First-principles data

Lu₂O₂S (lutetium oxysulfide) (#164)
functional: DFT-PBEsol
mean atomic volume: 15.1 Å³/atom

Yb₂O₂Se (ytterbium oxyselenide) (#164), external pressure of 3 GPa
functional: DFT-PBEsol
bulk modulus B0: 144 GPa

Ir₃Si₂ (#164), (0001)-plane biaxial strain: +2%, cell clamped out of plane
functional: MACE-MPA-0 (machine-learned potential)
strain energy Es: 20.54 meV atom⁻¹
mean in-plane normal stress in the tension-positive convention: 10.83 GPa

ZrMo₂O₈ (zirconium molybdate) (#164), uniaxial strain ε = -1% along [11̄00]
functional: HSE06+D3
calculated direct band gap: 4.783 eV
strain energy Es: 0.431 meV atom⁻¹
uniaxial stress (tension positive): -0.881 GPa

Sc4PtAg3 (P4/mmm)
functional: hybrid DFT (HSE06)
min. optical phonon freq. at Γ (imag. as negative): 56.16 cm-1

Ga₂NiCo₄Cu (#166)
functional: PBEsol+DMFT
maximum PM-phase persistent d-shell moment: 0.570 Bohr magnetons
maximum short-time (τ = 0) d-shell moment: 1.492 Bohr magnetons
quasiparticle mass renormalization: 1.956

ZrBi₂Ag₂O₄Se₂ (#139), (001) in-plane biaxial strain of +0.75%
functional: DFT-PBEsol
mean atomic volume: 16.3 Å³/atom

MgSr₂O₂I₂ (#12), (001) in-plane biaxial strain of +2%
functional: DFT (r2SCAN)
strain energy Es: 5.322 meV atom⁻¹
mean in-plane normal stress in the tension-positive convention: 1.695 GPa

Ru₅W (#189)
functional: DFT-PBEsol
density ρ: 13.92 g/cm3
mean nearest-neighbour distance: 2.650 Å
lattice parameter a: 4.710 Å
unit-cell edge length c: 4.281 Å
average of the 12 shortest interatomic distances from the Ru site: 2.685 Å

Al5Ga3As6Sb2 (Cm)
functional: PET-OMAD-S (machine-learned potential)
mean atomic volume: 24.3 Å³/atom

Mn2Fe2Ni3 (R3m), at 15 GPa
functional: MEAM (force field)
mean atomic volume: 10.8 Å³/atom

ordered SnTe₀.₁₂₅S₀.₈₇₅ (#8)
functional: rev-vdW-DF2
mean atomic volume: 25.9 Å³/atom

SiS₂ (silicon disulfide) (#5)
functional: SevenNet-0 (machine-learned potential)
mean atomic volume: 28.3 Å³/atom
experimental value: SiS2 (I-42d): volume 21.34 Å³/atom (diffraction)

ordered Mg₀.₂Hg₀.₈S (#156), ordered P3m1 structure with 10% unlike-atom pairs
functional: SOGGA11-X
remark: doubtful: it includes the strain energy of another functional's geometry
energy difference ΔE with respect to the P3m1 arrangement having 20% dissimilar-atom pairs: -0.092 meV atom⁻¹

Sn₂AuSr (#63)
functional: SevenNet-0 (machine-learned potential)
heat of formation: -0.58 eV per atom

Lu2AsTe (P63/mmc)
functional: DFT (r2SCAN)
bulk modulus B0: 79 GPa